First-principles data

Formula & Symmetry & Case & Functional & Result & lab value \\
\hline
Cu2 In1 O4 Sc1 & P$\bar{3}$m1, No. 164 & - & DFT (PBEsol) & computed minimum direct energy gap 1.123 eV & - \\
3C-AlN & - & [001] axis strained uniaxially by -1% & RPBE & computed minimum direct energy gap 4.141 eV & AlN (F-43m): smallest direct gap 5.93 eV (film, spectroscopic ellipsometry) \\
O6 Pb1 Sc2 Sn1 & Pmm2, No. 25 & - & DFT (PBE) & computed minimum direct energy gap 1.306 eV & - \\
NaCu3O2 & R-3m & at 10 GPa & GW (G0W0 from PBE) & computed minimum direct energy gap 2.579 eV & - \\
Os2 Si3 & P$\bar{4}$c2, No. 116 & - & hybrid DFT (HSE06) & computed minimum direct energy gap 1.423 eV & Os2 Si3 (orthorhombic, Pbcn): band gap 2.3 eV \\
Bi4 Sb2 Te9 & - & 2D form & hybrid DFT (HSE06) & computed minimum direct energy gap 1.481 eV & - \\
MgO & Pm-3n & -3% biaxial strain in the (001) plane & PBE0 & computed minimum direct energy gap 5.055 eV & unstrained MgO (Fm-3m): band gap 7.6 eV \\
Ag1 As1 Sr1 & P6$_{3}$/mmc, No. 194 & - & HSEsol & computed minimum direct energy gap 0.279 eV & - \\
Cd1 O2 Sn1 & P4mm, No. 99 & - & HSE06@PBE & computed minimum direct energy gap 1.459 eV & - \\
Mo1 Se1 Te1 & P$\bar{6}$m2, No. 187 & (0001)-plane biaxial strain: -2% & DFT-LDA & computed minimum direct energy gap 0.829 eV & - \\
Al1 Ga2 N4 Y1 & Pm, No. 6 & - & HSE06@PBE & computed minimum direct energy gap 3.037 eV & - \\
Be2 C1 Ca1 S1 & P3m1, No. 156 & (0001)-plane biaxial strain: +3.6% & GW (G0W0 from LDA) & computed minimum direct energy gap 3.555 eV & - \\
ordered Na$_{2}$S$_{0.5}$Se$_{0.5}$ & Amm2, No. 38 & - & r2SCAN+D3(BJ) & computed minimum direct energy gap 2.235 eV & - \\
Bi1 Li2 Nb1 O6 & R3, No. 146 & - & DFT (PBEsol) & computed minimum direct energy gap 1.641 eV & - \\
Mn1 P1 S3 & C2/m, No. 12 & - & PBE0 & computed minimum direct energy gap 3.736 eV; largest on-site spin moment 4.421 Bohr magnetons & band gap 3.0 eV, ordered moment 4.43 μB (for Mn, by neutron diffraction) \\
Cd1 Pb1 Te2 & Cm, No. 8 & - & rev-vdW-DF2 & computed minimum direct energy gap 1.003 eV & - \\
Al1 Ga1 In1 P3 & P3m1, No. 156 & - & GW (G0W0 from LDA) & computed minimum direct energy gap 1.865 eV & - \\
ordered MgGe$_{0.5}$Si$_{0.5}$O$_{3}$ & R3, No. 146 & - & HSE06@PBE & computed minimum direct energy gap 6.807 eV & - \\
GaAlPAs & R3m & +1% biaxial strain in the (11-20) plane & rSCAN & computed minimum direct energy gap 1.661 eV & - \\
CdHgZnS3 & P3m1 & - & hybrid DFT (HSE06) & computed minimum direct energy gap 1.607 eV & - \\
CdHgZn2S4 & P3m1 & -1% biaxial strain in the (10-10) plane & HSE06@PBE & computed minimum direct energy gap 1.830 eV & - \\
Ge5SnN8 & I-4 & - & HSE06@PBE & computed minimum direct energy gap 2.783 eV & - \\
H1 O1 Sc1 & Fddd, No. 70 & 9 GPa & hybrid DFT (HSE06) & computed minimum direct energy gap 3.372 eV & - \\
Au1 Sc1 Se1 Te1 & P3m1, No. 156 & 2 GPa & HSEsol & computed minimum direct energy gap 0.633 eV & - \\